DFT results

Task: estimate the optB88-vdW result for tetragonal Zn2SSe (space group P-4m2) (under biaxial strain of +2.4% in the (001) plane).
Answer: volume 22.4 Å³ per atom

Task: estimate the PBEsol result for tetragonal intermetallic RhSn2 (space group I4/mcm) (under biaxial strain of +2% in the (110) plane).
Answer: density of states within about 0.2 eV of the Fermi level 0.418 states/eV per atom, energy relative to the unstrained cell 9.763 meV/atom and mean in-plane stress, positive in tension 3.943 GPa

Task: estimate the LDA result for trigonal cesium zirconium bromide (space group P-3m1).
Answer: volume 31.3 Å³ per atom

Q: What does r2SCAN+D3(BJ) give for tetragonal rutile tin dioxide?
A: The volume is 12.0 Å³ per atom.
When it is measured, the volume is 11.97 Å³/atom (diffraction).

Task: estimate the MACE-MPA-0 (machine-learned potential) result for tetragonal lanthanum nickel zinc germanide (La2Ni4ZnGe3) (space group P-4m2) (same cell size and shape as La2Rh4ZnGe3).
Answer: lowest optical phonon at the zone centre (negative if imaginary) 59.05 cm⁻¹

Q: What does HISS+SOC give for cubic copper germanide (Cu7Ge) (space group Fm-3m) (+0.75% shear, axes [110] and [001])?
A: The density of states within about 0.2 eV of the Fermi level is 0.220 states/eV per atom, the energy relative to the unstrained cell is 0.180 meV/atom and the shear stress is 0.633 GPa.

Q: What does LDA give for D019 WIr3 (space group P63/mmc)?
A: The calculated band gap is 0.00 eV.

Q: What does PBEsol give for orthorhombic aluminum gallium nitride (AlGaN2) (space group Pmn21) (remark: without LO-TO splitting)?
A: The highest zone-center phonon is 714 cm⁻¹.

Task: estimate the r2SCAN+SOC result for tetragonal intermetallic ZrNbAl (space group I4/mmm).
Answer: density of states within about 0.4 eV of the Fermi level 0.786 states/eV per atom

Q: What does PBEsol give for tetragonal MgZnGe2As4 (space group I-4) (same cell size and shape as MgZnSi2As4)?
A: The calculated smallest direct gap is 0.507 eV.

Q: What does r2SCAN give for hexagonal niobium vanadium nitride (NbVN2) (space group P-6)?
A: The formation energy is -1.28 eV per atom.

Q: What does HSE06 give for WC-type TaC (space group P-6m2) (+3.38% shear strain between [11-20] and [1-100]) (remark: without LO-TO splitting)?
A: The highest zone-center phonon is 518 cm⁻¹.

Task: estimate the M08-HX result for cubic cadmium selenide (space group F-43m).
Answer: calculated smallest direct gap 3.752 eV
When it is measured, the band gap is 1.7 eV (sphalerite, 300 K, direct).

Task: estimate the PBEsol result for tetragonal intermetallic MnFeAl (space group P4/nmm).
Answer: magnetic moment 0.58 μB per atom

Task: estimate the SOGGA11-X result for tetragonal sodium mercury aluminum sulfide (NaHg2AlS4) (space group I-42m).
Answer: calculated band gap 3.73 eV

Task: estimate the r2SCAN result for hexagonal titanium germanide (TiGe) (space group P-6m2) (same cell size and shape as SnGe) (remark: without LO-TO splitting).
Answer: highest zone-center phonon 309 cm⁻¹